Computed values

Ga3PAs2 (I-4m2), +1.2% biaxial strain in the (001) plane / PET-MAD-S 1.6+D3(BJ) (machine-learned potential) / V/N: 22 Å³ per atom
In2Al2N3As (C2) / DFT (PBEsol) / V/N: 15 Å³ per atom
Sn4SSe3 (R-3m), -2.4% uniaxial strain along [1-100] / LC-ωPBE+SOC (remark: doubtful: the cells may be in different spin or electronic states, so their differences needn't come from the stated change) / V/N: 26 Å³ per atom
AuCu (Pmmn) / AM05 (remark: doubtful: it relaxed to a cell whose proportions differ from the given one's by over 8%) / V/N: 14 Å³ per atom; vs expt.: AuCu (P4/mmm): volume = 14.39 Å³/atom (diffraction)
VTa2NbC4 (Cmmm) / PET-MAD-S 1.6 (machine-learned potential) / V/N: 11 Å³ per atom
V8MoWAl2 (I4/mmm) / PET-OMat-S (machine-learned potential) / V/N: 14 Å³ per atom
InGeTe2 (R-3m), -0.5% uniaxial strain along [1-100] / DFT (PBEsol) / V/N: 27 Å³ per atom
InAl4SbAs4 (R3m) / HSE06 hybrid DFT / V/N: 25 Å³ per atom
In2Sb2S3Se3 (R3m), +2% biaxial strain in the (0001) plane / r2SCAN+D3(BJ) / V/N: 25 Å³ per atom
Cs2Na2HgAs2 (R-3m) / r2SCAN meta-GGA / V/N: 38 Å³ per atom
NaCuMgSnSe4 (I-4) / r2SCAN meta-GGA / V/N: 27 Å³ per atom
InGa6P5As2 (R3m), -2.25% uniaxial strain along [11-20] / r2SCAN meta-GGA / V/N: 21 Å³ per atom
ferruccite (NaBF4), under 3 GPa / r2SCAN-L / V/N: 11 Å³ per atom; vs expt.: NaBF4 (Cmcm) at ambient pressure: volume = 12.11 Å³/atom (diffraction)
Ti3ZnAl2 (Cmmm) / r2SCAN meta-GGA / V/N: 16 Å³ per atom
SnMgSe2 (P63mc) / rVV10 / V/N: 29 Å³ per atom
Sr2RuGa (R3m), (0001)-plane biaxial strain: -1.5% / MS-PBEl / V/N: 33 Å³ per atom
LaIrSn3 (I4mm) / r2SCAN meta-GGA / V/N: 25 Å³ per atom
B2NP (Pmc21), (100)-plane biaxial strain: -2.4% / GAM / V/N: 8 Å³ per atom
CdIn2SiN4 (I-42m) / DFT-LDA / V/N: 13 Å³ per atom
PbCdSn2Se4 (P2/m) / DFT (PBEsol) / V/N: 26 Å³ per atom
NaLi2SbBr6 (R-3) / r2SCAN+D3(BJ)-ATM / V/N: 28 Å³ per atom
CdAl4P4Te (R3m) / SevenNet-0 (machine-learned potential) / V/N: 23 Å³ per atom
Cd4Zn4S7Se (P3m1) / DFT (PBEsol) / V/N: 22 Å³ per atom
HgGeF6 (R-3) / PET-MAD-S 1.6 (machine-learned potential) / V/N: 13 Å³ per atom